Computed values

In the lab, In0.5Al0.5N (alloy, wurtzite, P63mc) shows an optical gap of 2.56 eV (film, sputtered on sapphire, degenerate n-type 10^20-10^21 cm-3, Burstein-Moss shifted). DFT (PBE) gives a neutral In monovacancy in ordered In₀.₅Al₀.₅N in #31 (simulation box of 32 atoms) (remark: doubtful: the moment doesn't fit the electron count, so bands are partly filled on this k-mesh) a calculated maximum gap around the Fermi energy of 0.642 eV and a calculated E_LUMO − E_HOMO of 0.000 eV.
PBE+D3(BJ) gives an atomically thin sheet of Janus PtSSe (thickness 1 layer) a mean nearest-neighbour distance of 2.444 angstrom, a thickness between the outermost atoms of 2.572 angstrom and a cell parameter a of 3.622 angstrom.
MACE-MPA-0 (machine-learned potential) predicts that SnMgCS in #160 has a mean atomic volume of 21 A^3/atom.
As measured, undoped CdLu2S4 (Fd-3m) has a band gap of 2.5 eV (powder, 300 K, optical). HSE06@PBE predicts that an In atom occupying a Lu lattice site in CdLu₂S₄ in #141 (site fraction 1/8) has a calculated maximum gap around the Fermi energy of 2.303 eV and a calculated E_LUMO − E_HOMO of 2.303 eV.
DFT (PBE) gives a neutral B interstitial in Hg₃Pd₇Ba₂O₁₄ in #12 (pure-element reservoirs, 26-atom supercell) an E_f of -1.5 eV.
PBEsol0 gives a neutral O interstitial in ordered Cd₀.₅Hg₀.₅Se in #1 (simulation box of 24 atoms) a calculated maximum gap around the Fermi energy of 1.293 eV and a calculated E_LUMO − E_HOMO of 1.293 eV.
PET-MAD-S 1.6 (machine-learned potential) predicts that a Sc atom occupying a Ti lattice site in CsCl-type RuTi (site fraction 1/16) has a ΔE_sub of 0.3 eV.
DFT (PBEsol) gives the (100) surface of Hf2Ta3 in C2/m (13.8 Å film) a calculated electronic band gap of 0.0 eV.
MS2 predicts that an atomically thin sheet of PtSnS₄ in #12 (2L) has a calculated electronic band gap of 1.4 eV.
vdW-DF-C09 predicts that a P atom occupying a S lattice site (next to 3 Ta) in MoTaS₂Se₂ in #156 (site fraction 1/8) has an electronic DOS in a window of about ±0.4 eV centered on the Fermi energy of 0.364 states/eV per atom.
DFT (PBEsol) gives a neutral Al monovacancy in wurtzite aluminum nitride in #186 (simulation box of 36 atoms) a total spin moment per cell of 3 Bohr magnetons and a maximum local spin moment of 0.434 Bohr magnetons.
DFT (r2SCAN) predicts that the (11-20) surface of Ga5PAs2Sb2 in R3m (8.2 Å film) has a surface energy per unit area of 0.6 J/m2.
optB86b-vdW gives an atomically thin sheet of 3R-MoSSe in #160 (thickness 1 layer) a hole effective mass m_h* harmonically averaged over directions of 0.679 mₑ.
DFT (PBEsol) predicts that the (110) B2 rhodium aluminide surface (slab thickness = 6.4 Å) (remark: doubtful: it includes the strain energy of another functional's geometry) has a surface energy per unit area of 2.1 J/m2.
DFT (r2SCAN) gives Zn substituting for In in In2SbAs in P-4m2 (12.5% Zn) a cell parameter a of 4.424 angstrom, a unit cell dimension c of 6.286 angstrom, an average nearest-neighbor distance at the 4-coordinate dopant site of 2.580 angstrom and a ΔV_atom/V_atom of -3.300 %.
MACE-MPA-0 (machine-learned potential) gives MoHfN₂ in #187 (remark: doubtful: it relaxed to a cell whose proportions differ from the given one's by over 8%; without LO-TO splitting) a highest-frequency Γ mode without LO–TO splitting of 440 cm-1.